Mn2BeO8 in P-3m1, trigonal | rVV10 (remark: without LO-TO splitting) | highest zone-center phonon frequency: 989 cm⁻¹
AuTi3N2 in P6_3/mmc, hexagonal | MACE-MPA-0 (machine-learned potential) | bulk modulus: 175 GPa
Ir2Na in Fd-3m, cubic | PET-MAD-S 1.6 (machine-learned potential) (remark: without LO-TO splitting) | highest zone-center phonon frequency: 240 cm⁻¹
CoNiS2 in P-4m2, tetragonal | r²SCAN+rVV10 | density of states within about 0.4 eV of the Fermi level: 0.669 states/eV per atom | largest spin moment on one atom: 1.860 μB
MgCd3S3Te in R3m, rhombohedral | GGA-PBEsol | formation energy: -0.72 eV per atom
AgNaY2S4 in Pm, monoclinic | r²SCAN | density: 3.842 g/cm³ | mean distance to the nearest neighbour: 2.650 Å | lattice constant a: 6.892 Å | lattice constant b: 3.998 Å | lattice constant c: 6.912 Å | β of the conventional cell: 97.52 °
Ca2BiTaO6 in R-3 | SevenNet-0 (machine-learned potential) | bulk modulus: 127 GPa
InLuB2O6 in R-3, rhombohedral | r²SCAN | volume: 10.9 Å³ per atom
K2CrOCl5 in Cm | GGA-PBEsol | volume: 25.7 Å³ per atom
hexagonal lanthanum sesquioxide in P-3m1, trigonal | PET-OMat-S (machine-learned potential) | volume: 16.6 Å³ per atom [lab value: La2O3 (Ia-3): volume = 18.62 Å³/atom (diffraction)]
Zn5Cd3S5Se3 in P3m1, trigonal, at the lattice parameters of Mg3Zn5S5Se3 | HSE | calculated band gap: 2.28 eV
AlCdIr2 in P4/mmm, tetragonal | PBEsol+SOC | density of states within about 0.2 eV of the Fermi level: 0.430 states/eV per atom
antiperovskite Mg3NBi | PET-OMAD-S (machine-learned potential) (remark: without LO-TO splitting) | highest zone-center phonon frequency: 416 cm⁻¹
AlCuRh2 in P4/mmm, tetragonal, at the lattice parameters of Ni2CuAl | TM | density of states within about 0.2 eV of the Fermi level: 0.970 states/eV per atom | mean Fermi velocity: 3.430 10⁵ m/s
PdTlRbF3Br in Pm, monoclinic, -1% equibiaxial strain in (001) | r²SCAN | lowest optical phonon at the zone centre (negative if imaginary): 30.42 cm⁻¹ | mean electronic relative permittivity: 3.233 | long-wavelength refractive index (mean over directions): 1.798
calcium metaniobate in C2/m, monoclinic, -0.5% equibiaxial strain in (001) | r²SCAN | static dielectric constant: 14.6 [lab value: unstrained CaNb2O6 (Pbcn): static permittivity = 22.8 (298 K, component 11, at 5-500 kHz)]
SnSi3O8 in Pmmm, orthorhombic, at the lattice parameters of GeSi3O8 | r²SCAN+rVV10 | calculated band gap: 5.27 eV
Au3CuAg4P4 in I-42m, tetragonal | HSE | density of states within about 0.4 eV of the Fermi level: 0.296 states/eV per atom
MnTiTe4 in P-3m1, trigonal, +2.25% shear deformation between [11-20] and [0001] | rVV10 | density of states within about 0.2 eV of the Fermi level: 0.629 states/eV per atom | spin polarisation near the Fermi level: -13.44 % | largest spin moment on one atom: 3.007 μB | energy relative to the unstrained cell: 0.604 meV/atom | shear stress: 0.310 GPa
PH2F3 in Cmcm, at 1.5 GPa | HSE06+D3 | volume: 10.6 Å³ per atom
MnTa5 in P4/mmm, tetragonal | GGA-PBEsol | volume: 16.4 Å³ per atom
Ca2Sr6N4Se in R3m, rhombohedral, +1.6% biaxial strain parallel to (0001), zero out-of-plane strain | r²SCAN | energy relative to the unstrained cell: 4.003 meV/atom | mean in-plane stress, positive in tension: 1.449 GPa
Lu2BaSe4 in Fd-3m, cubic | HSE | volume: 32.9 Å³ per atom [lab value: Lu2BaSe4 (Pnma): volume = 27.54 Å³/atom (293 K, diffraction)]
Al7PAs4Sb2 in R3m | r²SCAN0+SOC | calculated band gap: 1.76 eV